compound & space group & method & bulk modulus K [GPa] & measured \\
\hline
half-Heusler ZrPtSn & - & r2SCAN & 146 & - \\
WIr & Cmcm & PBE & 318 & - \\
MnFeGaGe2 & P3m1, no. 156 & r2SCAN & 90 & - \\
KSb(PO4)2 & C2/m, no. 12 & r2SCAN & 42 & - \\
Gd2NiCuGe2 & Pmc21, no. 26 & r2SCAN & 98 & - \\
YAsS & Pnma, no. 62 & r2SCAN & 88 & - \\
Gd3Al2C2N2 & R-3m, no. 166 & r2SCAN & 157 & - \\
W3ReB2 & Fmm2 & r2SCAN & 361 & - \\
ScRu2Pd2Al3 & R3m, no. 160 & r2SCAN & 181 & - \\
HfRu7B & Pmma, no. 51 & r2SCAN & 274 & - \\
Ta2CAs & P63/mmc & r2SCAN & 224 & - \\
ReRu2B3 & I41md, no. 109 & r2SCAN & 336 & - \\
La2EuS4 & I-42d, no. 122 & r2SCAN & 69 & - \\
cubic perovskite LiEuH3 & - & r2SCAN & 49 & - \\
MnHg & P4/mmm, no. 123 & r2SCAN & 79 & - \\
CsKBiAs & P212121 & r2SCAN+rVV10 & 16 & - \\
Cr3GaN & P-4m2, no. 115 & r2SCAN & 128 & - \\
LaLuSe2 & Fd-3m, no. 227 & r2SCAN & 81 & - \\
GdNi3Be2 & P6/mmm, no. 191 & r2SCAN & 142 & - \\
Tl3ScO3 & P21/m, no. 11 & r2SCAN+rVV10 & 30 & - \\
CdS2O7 & P-1, no. 2 & r2SCAN & 21 & - \\
LiNi2Be8B & R3m & r2SCAN & 141 & - \\
hessite (Ag2Te) & - & r2SCAN+rVV10 & 38 & bulk modulus = 66.48 GPa (monoclinic beta-Ag2Te, powder, 300 K, high-pressure XRD) \\
Er3Mo2B10 & P2/m, no. 10 & PBE & 204 & - \\